Simulation summary

Formula & Symmetry & System & Functional & Remark & Result & measured \\
\hline
cubic calcium fluoride & - & - & revTPSS & - & elastic constant C33 159 GPa; elastic constant C44 33.0 GPa; elastic constant C66 33.0 GPa & C44 = 34.7 GPa (cubic, single crystal, 298 K), C66 = 33.8 GPa (fluorite, single crystal) \\
V2CAs MAX phase & - & - & HSE06+D3 & - & volume 11.0 Å³ per atom & - \\
monticellite (calcium magnesium orthosilicate) & Pnma, No. 62 & - & PBE+D3 & - & elastic constant C33 221 GPa; elastic constant C44 60.6 GPa; elastic constant C66 49.0 GPa & - \\
CaTaO2N & Pmc21 & - & revPBE & - & lattice constant a 7.880 Å; lattice constant b 5.643 Å; lattice constant c 5.764 Å & - \\
InAlP2 & I-42d, No. 122 & - & revTPSS & - & lattice constant a 5.690 Å; lattice constant c 11.327 Å & - \\
Heusler Mn2VAl & - & - & revPBE+D3 & - & spin moment of Mn 1.33 μB; spin moment of V 0.68 μB & ordered moment = 1.5 μB (L21, for Mn, 298 K, neutron powder diffraction), ordered moment = 0.9 μB (for V, by neutron diffraction) \\
Ca2N & R-3m & - & r²SCAN+rVV10 & - & lattice constant a 3.580 Å; lattice constant c 19.207 Å & a = 3.627, c = 18.972 Å (298 K, diffraction) \\
Hg3AsS4Cl & P63mc, No. 186 & - & DFT-PBEsol & - & lattice constant a 7.443 Å; lattice constant c 8.972 Å & a = 7.45, c = 9.022 Å (single crystal, 293 K, single-crystal X-ray diffraction) \\
α-cobalt orthosilicate & - & - & RPBE & - & volume 11.1 Å³ per atom & volume = 10.51 Å³/atom (55 K, diffraction) \\
NaCl-type potassium iodide & - & - & rVV10 & - & volume 43.1 Å³ per atom & volume = 44.09 Å³/atom (diffraction) \\
Zr2Co & I4/mcm, No. 140 & - & PBE0 & - & lattice constant a 6.350 Å; lattice constant c 5.772 Å & a = 6.363, c = 5.469 Å (CuAl2 type, single crystal, single-crystal X-ray diffraction) \\
PbSiO3 & P2/c & - & vdW-DF-cx & - & lattice constant a 11.185 Å; lattice constant b 7.030 Å; lattice constant c 12.960 Å; cell angle β 119.45 degrees & a = 11.195, b = 7.037 Å (single crystal, single-crystal X-ray diffraction, on the paper's own axes) \\
Nd10OSe14 & I41/acd, No. 142 & - & vdW-DF-cx & - & lattice constant a 15.568 Å; lattice constant c 20.549 Å & a = 15.598, c = 20.629 Å (293 K, diffraction) \\
skutterudite cobalt triantimonide & - & - & PBE+D3 & - & isotropic shear modulus 62.4 GPa; isotropic Young's modulus 153 GPa; isotropic Poisson's ratio 0.229; elastic constant C11 202 GPa; elastic constant C12 40.6 GPa; elastic constant C13 40.6 GPa & shear modulus = 57 GPa (skutterudite, 298 K, 95% dense), Young's modulus = 136 GPa (skutterudite, 298 K, 99% dense), Poisson's ratio = 0.2 (skutterudite, 298 K, 99% dense) \\
niobium pentaiodide & P-1, No. 2 & - & DFT-r2SCAN & - & lattice constant a 7.263 Å; lattice constant b 7.844 Å; lattice constant c 10.595 Å; cell angle α 109.22 degrees; cell angle β 91.12 degrees; cell angle γ 116.05 degrees & a = 7.591, b = 10.322, c = 6.977 Å (X-ray diffraction, on the paper's own axes) \\
Ce6Si4S17 & P-1 & - & PBE+D3 & - & volume 22.8 Å³ per atom & volume = 23.41 Å³/atom (diffraction) \\
β-manganese monoboride & - & - & PET-OMATPES (a learned potential that was trained on r²SCAN), at its own relaxed structure and not DFT's & - & formation energy -0.52 eV per atom & formation enthalpy = -75.3 kJ/mol (298 K) \\
iron trigallide & P42/mnm, No. 136 & - & HSE06+D3 & - & calculated least direct gap 1.54 eV & - \\
chalcopyrite-type zinc germanium phosphide & - & - & revPBE+D3 & - & highest phonon at Γ with LO-TO splitting 411 cm⁻¹ & - \\
PrB6 & Pm-3m & - & revPBE & 4f levels left out & calculated band gap 0.00 eV & - \\
iseite (Mn2Mo3O8) & - & - & optB88-vdW & - & magnetic moment 0.00 μB per atom & - \\
half-Heusler ZrCoSb & F-43m, No. 216 & - & r²SCAN+D4 & - & formation energy -0.77 eV per atom & - \\
rock-salt NaCl & Fm-3m & - & B3LYP & - & TO phonon at Γ 148 cm⁻¹ & zone-centre TO phonon = 164 cm⁻¹ (approximate, single infrared absorption band) \\
Cs2CdSn3Se8 & P212121, No. 19 & cell and ions relaxed in r2SCAN+rVV10 & DFT-HSE06 & - & calculated band gap 2.02 eV & band gap = 2.16 eV (orthorhombic) \\
wolframite nickel tungstate & - & - & B3LYP & in its own antiferromagnetic order & magnetic moment 0.00 μB per atom & - \\
alpha-thallium & - & - & revPBE & - & longitudinal speed of sound 1.68 km/s; transverse speed of sound 0.721 km/s; Debye temperature 74.1 K & longitudinal speed of sound = 1630 m/s (293 K), transverse speed of sound = 480 m/s, Debye temperature = 78.5 K (low-temperature value) \\
hcp cadmium & P63/mmc, No. 194 & - & MS2 & - & bulk modulus 59 GPa & bulk modulus = 46 GPa \\
inverse spinel cobalt gallate & Imma, No. 74 & - & optB86b-vdW & - & formation energy -1.63 eV per atom & - \\
magnesium aluminate spinel & - & - & vdW-DF2 & - & bulk modulus 173 GPa & bulk modulus = 200 GPa (cubic spinel, Brillouin spectroscopy) \\
rubidium chlorate & R3m, No. 160 & - & MS2 & - & formation energy -0.70 eV per atom & formation enthalpy = -392 kJ/mol (298 K) \\
Bi3(TeO6)(BO3) & P63, No. 173 & - & DFT-PBEsol & - & volume 13.9 Å³ per atom & volume = 13.97 Å³/atom (293 K, diffraction) \\
CuAl2-type dimanganese boride & - & - & PBE+D3 & - & volume 8.7 Å³ per atom & volume = 9.29 Å³/atom (diffraction) \\